Simulation summary

## Pt₃Tl₂SeS₃ (Pm, No. 6)
HSE06 hybrid DFT results
calculated band gap: 0.65 eV

## rubidium palladium hydride Rb₃Pd₂H₃ (I4/mmm, No. 139)
HSE06 hybrid DFT results
calculated band gap: 1.57 eV

## protactinium vanadium oxide Pa₂VO₆ (P4₂/mnm, No. 136)
r²SCAN+rVV10 results
calculated band gap: 0.61 eV

## Rb₃GeSe₃ (C2/m, No. 12)
HSE06 hybrid DFT results
calculated band gap: 2.72 eV

## barium magnesium beryllium phosphide BaMgBeP₂ (P3m1, No. 156)
HSE06 hybrid DFT results
calculated band gap: 1.48 eV

## V₂AsCl (R3̄m, No. 166)
HSE06 hybrid DFT results
calculated band gap: 2.42 eV

## NaZr2VF11 (C2/m)
r2SCAN meta-GGA results
calculated band gap: 1.58 eV

## Mg₂Rb₃Cl₄F₇ (I4/mmm, No. 139)
r²SCAN+rVV10 results
calculated band gap: 2.99 eV

## scandium cobalt germanide Sc₂CoGe₂ (C2/m, No. 12)
r2SCAN meta-GGA results
calculated band gap: 0.00 eV

## lithium ruthenium boride LiRuB (Fddd, No. 70)
r2SCAN meta-GGA results
calculated band gap: 0.00 eV

## monoclinic indium(II) selenide
HSE06 hybrid DFT results
calculated band gap: 1.29 eV
expt.: InSe (R3m): band gap 1.22 eV (modulated reflectance at room temperature)

## KBiClF7 (C2/m)
HSE06 hybrid DFT results
calculated band gap: 3.40 eV

## CoVO3F (P21/m)
r²SCAN+U results
calculated band gap: 2.36 eV

## zircon-type NbBO₄
an optimally tuned hybrid with spin-orbit coupling results
calculated band gap: 4.73 eV

## LiNa₃Ge₂O₆ (P1, No. 1)
HSE06 hybrid DFT results
calculated band gap: 5.01 eV

## RbClO4 (P-3m1)
r²SCAN+rVV10 results
calculated band gap: 6.48 eV

## lithium beryllium oxide Li₂BeO₂ (P2₁/c, No. 14)
r2SCAN meta-GGA results
calculated band gap: 6.56 eV

## rubidium copper gold bromide Rb₂CuAuBr₆ (I4/mmm, No. 139)
HSE06 hybrid DFT results
calculated band gap: 0.70 eV

## bismuth tin iodide Bi₂Sn₃I₆ (R3̄m, No. 166)
HSE06 hybrid DFT results
calculated band gap: 0.60 eV

## sodium scandium telluride NaScTe₂ (R3̄m, No. 166)
HSE06 hybrid DFT results
calculated band gap: 1.41 eV
expt.: band gap 1.2 eV (powder, optical absorption)

## Tb2TeO6 (P-31m)
r2SCAN meta-GGA results
remark: 4f levels left out
calculated band gap: 3.13 eV

## chrisstanleyite (Pd₃Ag₂Se₄)
HSE06 hybrid DFT results
calculated band gap: 0.20 eV

## Ba5In4Te4S7 (Imm2)
HSEsol results
calculated band gap: 2.05 eV
expt.: band gap 2.13 eV (optical absorption edge)

## KTeF₇ (Cmcm, No. 63)
HSE06 hybrid DFT results
calculated band gap: 5.78 eV